{"compound": "bismuth selenide", "system": "freestanding sheet", "method": "DFT (PBEsol)", "electron affinity [eV]": 5.12}
{"compound": "rhombohedral AuGaPAs (112̄0) surface", "space_group": "R3m", "system": "5.8-Å-thick slab", "method": "DFT (PBEsol)", "electron affinity [eV]": 4.81}
{"compound": "hexagonal SnSiC₂ (112̄0) surface", "space_group": "P6₃mc", "system": "5.0-Å-thick slab", "method": "RPBE", "electron affinity [eV]": 4.32}
{"compound": "trigonal GaAl₂P₃ (112̄0) surface", "space_group": "P3m1", "system": "7.7-Å-thick slab", "method": "DFT (PBEsol)", "electron affinity [eV]": 4.40}
{"compound": "orthorhombic zirconium titanate (100) surface", "space_group": "Pmn2₁", "system": "7.8-Å-thick slab", "method": "PBE+U", "electron affinity [eV]": 2.95}
{"compound": "rock-salt sodium bromide (001) surface", "space_group": "Fm3̄m", "system": "11.9-Å-thick slab", "method": "DFT (r2SCAN)", "electron affinity [eV]": 1.57, "measured": "NaBr (Fm-3m): electron affinity = 0.4 eV (experimental parameter quoted from the review by Poole et al.)"}
{"compound": "Ta3N5", "space_group": "Cmcm", "system": "(001) surface, 5.1 Å film", "method": "DFT (PBEsol)", "electron affinity [eV]": 4.45}
{"compound": "Al₃In₂GaSe₆", "system": "freestanding sheet", "method": "optB86b-vdW", "remark": "doubtful", "electron affinity [eV]": 3.80}